Formula & Symmetry & Case & Method & Remark & Result & measured \\
\hline
Y2Ni6AlTl3 & C2/m & +3% biaxial strain in the (100) plane & r2SCAN & - & longest distance from Tl to its first shell of neighbours 2.957 Å; strain normal to the (100) plane -3.641 % & - \\
C$_{20}$F$_{14}$N$_4$ & P$\bar{1}$ & 3 GPa & rVV10 & doubtful & electron effective mass 4.62 m_e & - \\
C5H10N10O2 & P-1 & - & rVV10 & doubtful: the cell isn't fully relaxed & electron effective mass 6.43 m_e & - \\
Y3Ga2Al2N7 & R3m & - & PBEsol & - & electron effective mass 0.31 m_e & - \\
MgMnCu2N & P4/mmm & - & vdW-DF-cx & - & density of states within about 0.4 eV of the Fermi level 0.390 states/eV per atom; largest spin moment on one atom 2.514 μB & - \\
Hf$_2$Ir$_2$Co$_2$ZnIn & P$\bar{4}$m2 & - & PBEsol & - & volume 15.0 Å³/atom & - \\
Mg$_3$Cu$_2$Cd$_2$P$_4$ & P$\bar{3}$m1 & using the Mg$_3$Cu$_2$Zn$_2$P$_4$ cell parameters & PBEsol & - & density of states within about 0.4 eV of the Fermi level 0.083 states/eV per atom & - \\
HgB$_2$C$_8$N$_8$ & P$\bar{3}$m1 & 1.5 GPa & HSE06+BSE & - & binding energy of the lowest direct exciton 1.770 eV; energy of the lowest bright exciton 5.511 eV; refractive index at 589 nm with excitons 1.669 & - \\
InGaAs$_2$ & Cmmm & - & PBEsol & - & volume 20.1 Å³/atom & - \\
Zr$_4$CoNi & I422 & - & optB88-vdW & - & density of states within about 0.2 eV of the Fermi level 1.191 states/eV per atom & - \\
CuGeO$_3$ & R3c & - & SevenNet-l3i5 (machine-learned potential) & - & bulk modulus 192 GPa & CuGeO3 (Pmma): bulk modulus = 40 GPa (energy-dispersive synchrotron X-ray diffraction) \\
FeCoAl$_2$ & P4/mmm & P4/mmm ordering, 67% unlike pairs & EAM (force field) & - & volume 13.2 Å³/atom & - \\